Computed values

With revPBE+D3, we obtain for a sheet of Sb2Te3 [R-3m] (3 layers) a calculated minimum direct band gap of 0.318 eV.

With HSE06@PBE, we obtain for LaSiGeTaO8 [I-4m2] a calculated minimum direct band gap of 5.175 eV.

In experiments on GaTe0.5Se0.5 (alloy, monoclinic, C2/m), the band gap is 1.8 eV (nanostructure, photoluminescence). With HSE06@PBE, we obtain for a sheet of Ga2TeSe [P3m1] (3 layers) a calculated minimum direct band gap of 1.404 eV.

As measured, bulk BaF2 (Fm-3m) has a smallest direct gap of 11.0 eV (far-UV reflectance). Calculations on the (001) face of cotunnite-type barium difluoride (d<sub>slab</sub> = 4.0 Å) with HSE03 yield a calculated minimum direct band gap of 7.903 eV.

With r2SCAN, we obtain for the (010) face of lanthanum orthotantalate [#13] (d<sub>slab</sub> = 11.3 Å) a calculated minimum direct band gap of 4.469 eV.

With HSEsol, we obtain for the (110) face of cubic barium dichloride [#225] (d<sub>slab</sub> = 10.3 Å) a calculated minimum direct band gap of 5.971 eV.

With PBEsol, we obtain for InAl<sub>2</sub>As<sub>3</sub> [#156] a calculated minimum direct band gap of 0.790 eV.

With LDA, we obtain for a sheet of Sc<sub>2</sub>SeTe<sub>2</sub> [#166] (1 ML) (remark: doubtful: the gap is so narrow that the bands may be crossed or inverted) a calculated minimum direct band gap of 0.818 eV.

Measurements on bulk TeO2 (alpha-TeO2 (paratellurite), P41212) find a smallest direct gap of 3.79 eV (powder, diffuse reflectance spectroscopy). Calculations on the (010) face of γ-tellurium(IV) oxide [#19] (d<sub>slab</sub> = 5.1 Å) with HSE03 yield a calculated minimum direct band gap of 4.092 eV.

In experiments on GeSe (Pnma), the smallest direct gap is 1.52 eV (nanostructure, 4 layers, diffuse reflectance). With HSE06@PBE, we obtain for a sheet of rhombohedral germanium(II) selenide [#160] (N = 2 layers) a calculated minimum direct band gap of 2.083 eV.

When bulk ZnS (zinc blende, F-43m) is measured, the band gap is 3.7 eV. With PBE, we obtain for the (110) face of zinc-blende ZnS [#216] (d<sub>slab</sub> = 3.8 Å) a calculated minimum direct band gap of 2.883 eV.

With r2SCAN, we obtain for ordered Sb<sub>2</sub>Se<sub>0.5</sub>Te<sub>2.5</sub> [#12] a calculated minimum direct band gap of 0.263 eV.

Calculations on O<sub>3</sub>I [#2] with PBE0@PBE yield a calculated minimum direct band gap of 3.866 eV.

Calculations on the (100) face of Ga<sub>2</sub>AlAsSb<sub>2</sub> [#44] (d<sub>slab</sub> = 6.4 Å) with HSE06@PBE yield a calculated minimum direct band gap of 0.904 eV.

Experiment gives bulk Sn3N4 (γ, spinel, Fd-3m) a band gap of 1.55 eV. With HSEsol, we obtain for the (0001) surface of β-Sn3N4 [P63/m] (6.9 Å film) a calculated minimum direct band gap of 0.917 eV.

Calculations on the (010) face of ordered Ge<sub>0.5</sub>Si<sub>0.5</sub>O<sub>2</sub> [#18] (d<sub>slab</sub> = 4.7 Å) with HSE06@PBE yield a calculated minimum direct band gap of 5.643 eV.

Calculations on the (100) face of ordered Na<sub>0.5</sub>Li<sub>0.5</sub>C [#44] (d<sub>slab</sub> = 4.1 Å) with HSE06@PBE yield a calculated minimum direct band gap of 5.020 eV.

With HSE06@PBE, we obtain for the (110) face of LiAgCl<sub>2</sub> [#123] (d<sub>slab</sub> = 8.0 Å) a calculated minimum direct band gap of 4.824 eV.

With HSE06@PBE, we obtain for the (11-20) face of zinc silicon nitride [#160] (d<sub>slab</sub> = 7.6 Å) a calculated minimum direct band gap of 2.490 eV.

With HSE06@PBE, we obtain for a (11-20) film of yttrium monoaluminate (~11 Å thick) a calculated minimum direct band gap of 5.654 eV.

Calculations on a sheet of SnPt4Se10 [C2/m] (2 layers) with LDA yield a calculated minimum direct band gap of 0.502 eV.

Experiment gives bulk WS2 (3R, R3m) a smallest direct gap of 2.06 eV (77 K, A exciton transition energy, exciton binding not added). With LDA, we obtain for a sheet of 3R-WS2 [R3m] (3 layers) a calculated minimum direct band gap of 1.786 eV.

Calculations on the (100) face of Ga<sub>2</sub>AlPAs<sub>2</sub> [#119] (d<sub>slab</sub> = 4.0 Å) with PW91 yield a calculated minimum direct band gap of 1.676 eV.

Experiment gives Bi2Se3 (tetradymite, R-3m) a band gap of 0.27 eV (298 K). With HSE06@PBE, we obtain for orthorhombic dibismuth triselenide a calculated minimum direct band gap of 1.521 eV.

Calculations on the (11-20) surface of Al2BAs3 [P3m1] (7.6 Å film) with HSE06@PBE yield a calculated minimum direct band gap of 1.560 eV.

Calculations on a sheet of W3MoS6Se2 [Cm] (2 layers) with HSE06@PBE yield a calculated minimum direct band gap of 1.941 eV.

In experiments on bulk Sb2Se3 (orthorhombic, Pnma), the smallest direct gap is 1.17 eV (298 K). With r2SCAN+rVV10, we obtain for a sheet of Sb2Se3 [Pnma] (2 layers) a calculated minimum direct band gap of 1.105 eV.

Calculations on the (010) face of ordered Sn<sub>0.5</sub>Ge<sub>0.5</sub>N [#46] (d<sub>slab</sub> = 7.8 Å) with LDA yield a calculated minimum direct band gap of 1.960 eV.

Calculations on a (110) film of InN (about 11 Å thick) with PBEsol yield a calculated minimum direct band gap of 0.461 eV.

With PBEsol, we obtain for the (010) face of Ga<sub>3</sub>AlP<sub>2</sub>As<sub>2</sub> [#8] (d<sub>slab</sub> = 5.9 Å) a calculated minimum direct band gap of 0.433 eV.

With r2SCAN, we obtain for the (100) face of CsO<sub>3</sub>Cl [#31] (d<sub>slab</sub> = 16.4 Å) a calculated minimum direct band gap of 5.754 eV.

With r2SCAN, we obtain for SnSi5 [P3m1] a calculated minimum direct band gap of 0.677 eV.